crystal	space group	case	method	result	expt.
Fe2ReOsO8	P21/m	-	PBE+U	cell length a 5.771 Å; lattice parameter b 6.559 Å; unit cell dimension c 7.524 Å; angle β between the conventional lattice vectors a and c 112.6 deg	-
tetragonal yttrium tantalate (YTaO4)	P-4m2	-	DFT (PBEsol)	cell length a 3.553 Å; unit cell dimension c 5.339 Å; density ρ 8.225 g/cm³; nearest-neighbor distance averaged over all atoms 2.094 Å	YTaO4 (phase not stated): density 7.5 g/cm³ (Nb-activated phosphor)
rhombohedral Al2 Bi1 O6 Ti1	R3	-	DFT (PBEsol)	cell length a 5.181 Å; unit cell dimension c 13.29 Å; density ρ 6.560 g/cm³; nearest-neighbor distance averaged over all atoms 1.948 Å; shortest Bi–neighbor distance in the first coordination shell 2.306 Å; maximum distance from Bi to its first-shell neighbors 2.469 Å	-
trigonal Al4 S1 Se1 Te2	P3m1	-	PBE+D3(BJ)	cell length a 3.855 Å; unit cell dimension c 16.46 Å; density ρ 3.716 g/cm³; nearest-neighbor distance averaged over all atoms 2.518 Å; shortest Se–neighbor distance in the first coordination shell 2.488 Å; maximum distance from Se to its first-shell neighbors 2.488 Å	-
tetragonal Ge1 O2 Sn1	P4/nmm	-	rev-vdW-DF2	cell length a 3.730 Å; unit cell dimension c 9.223 Å; density ρ 5.781 g/cm³; nearest-neighbor distance averaged over all atoms 2.165 Å	-
MoFe2B4	Immm	+0.75% biaxial strain in the (100) plane	DFT (PBE)	cell length a 2.967 Å; lattice parameter b 3.116 Å; unit cell dimension c 12.69 Å; density ρ 7.105 g/cm³; nearest-neighbor distance averaged over all atoms 1.949 Å; shortest Fe–neighbor distance in the first coordination shell 2.077 Å	MoFe2B4 (Immm): a = 2.987, b = 3.097, c = 12.75 Å (single crystal, 293 K, single-crystal X-ray diffraction, on the paper's own axes)
TaNbC2	P-6m2	-	DFT (PBE)	cell length a 3.144 Å; unit cell dimension c 10.73 Å; density ρ 10.78 g/cm³; nearest-neighbor distance averaged over all atoms 2.226 Å; shortest Ta–neighbor distance in the first coordination shell 2.192 Å; maximum distance from Ta to its first-shell neighbors 2.318 Å	-
In2NP	P3m1	-	DFT (PBE)	cell length a 3.879 Å; unit cell dimension c 6.443 Å; density ρ 5.432 g/cm³; nearest-neighbor distance averaged over all atoms 2.296 Å; shortest N–neighbor distance in the first coordination shell 2.192 Å; maximum distance from N to its first-shell neighbors 2.316 Å	-